{"formula": "ThCo2Si2 (thorium cobalt silicide)", "sg": "I4/mmm, #139", "xc": "MACE-MPA-0 (machine-learned potential)", "volume [Å³/atom]": 15.6}
{"formula": "O3-type NaCrS2", "sg": "R-3m, #166", "case": "(11-20) facet, 7.1 Å film", "xc": "PBEsol", "net moment [μB/atom]": 0.75}
{"formula": "Pd2Ni3 intermetallic", "sg": "C2/m, #12", "xc": "SevenNet-l3i5 (machine-learned potential)", "shear modulus (Hill average) [GPa]": 54.60, "Young's modulus (Hill average) [GPa]": 149.0}
{"formula": "TiO2", "sg": "C2", "case": "Cl substituting for O (site 3 of 5), 1 in 16", "xc": "PBEsol", "lattice constant a [Å]": 8.544, "lattice constant b [Å]": 13.43, "lattice constant c [Å]": 5.549, "mean distance from the doped site to its 2 nearest neighbours [Å]": 2.361, "change in volume per atom [%]": -1.998}
{"formula": "Sc2InGaO6", "sg": "R3", "case": "neutral O vacancy (site 2 of 2), 40-atom cell", "xc": "PBE", "theoretical widest gap near the Fermi level [eV]": 2.133, "theoretical gap between filled and empty levels [eV]": 2.133}
{"formula": "bcc Fe", "sg": "Im-3m", "case": "Pt substituting for Fe, 1 in 32", "xc": "r2SCAN", "density of states within about 0.4 eV of the Fermi level [states/eV per atom]": 0.643, "spin polarisation near the Fermi level [%]": -56.17, "net spin moment of the cell [μB]": 82.56, "largest spin moment on one atom [μB]": 2.826}
{"formula": "α-GeSe", "case": "nanosheet, 2 layers", "xc": "rev-vdW-DF2", "theoretical smallest direct gap [eV]": 1.001, "measured": "GeSe (Pnma): smallest direct gap 1.52 eV (nanostructure, 4 layers, diffuse reflectance)"}
{"formula": "wurtzite-derived MgGeN2", "case": "(1 0 0) facet, 13.7 Å film", "xc": "HSE06@PBE", "electron affinity [eV]": 2.95}
{"formula": "zinc-blende MgO", "case": "(1 1 0) facet, 6.5 Å film", "xc": "r2SCAN", "surface energy [J/m2]": 1.54, "measured": "MgO (Fm-3m): mean surface energy 1 J/m² (298 K)"}
{"formula": "zinc-blende CdS", "sg": "F-43m, #216", "xc": "HSE06", "theoretical smallest direct gap [eV]": 2.213, "measured": "band gap 2.53 eV (zincblende, 0 K, direct)"}
{"formula": "ordered Ta0.75Nb0.25C", "sg": "Pmmm, #47", "case": "neutral C-site vacancy (VC) (site 1 of 3), 32-atom cell", "xc": "PBEsol", "mean outward shift of the defect site's first shell of neighbours [Å]": 0.062, "largest shift of a host atom [Å]": 0.070}
{"formula": "AlCl3 (aluminum chloride)", "sg": "C2/m, #12", "case": "nanosheet, 2 layers", "xc": "rSCAN", "electron affinity [eV]": 2.21}